DFT results

Experimentally, Ba2GeTe2Se2 (P21/m) has a volume of 33.13 Å³/atom (diffraction). When Ba2GeTe2Se2 (P21/m) is calculated with r2SCAN+rVV10, the volume per atom is 34 Å³/atom.

We ran r2SCAN+rVV10 on Cs2WMn2As4 (P42/nnm) and found that its E_form is -0.4 eV per atom.

We ran r²SCAN on LiNiZnGa (F-43m, No. 216) and found that its theoretical bandgap energy is 0.0 eV.

When LiBaYSe3 (P2_1/m, No. 11) is calculated with r2SCAN+rVV10, the D_calc is 4.74 g cm⁻³, the energy relative to the most stable decomposition products is 31 meV per atom and the cohesive energy is 4.82 eV per atom.

When MnSn2O6 (P4_2/mnm, No. 136) is calculated with r2SCAN+U, the total magnetic moment per atom is 0.3 μB per atom.

We ran r2SCAN+rVV10 on Tl2TiO3 (Pnma, No. 62) and found that its E_form is -2.1 eV per atom.

We ran r2SCAN+rVV10 on LaNi4Sn2 (I4/mcm, No. 140) and found that its D_calc is 8.77 g cm⁻³, its energy relative to the most stable decomposition products is 2 meV per atom, its cohesive energy is 4.83 eV per atom and its DOS at E_F is 0.55 per eV per atom.

We ran r²SCAN on α-lithium iridate and found that its total magnetic moment per atom is 0.0 μB per atom.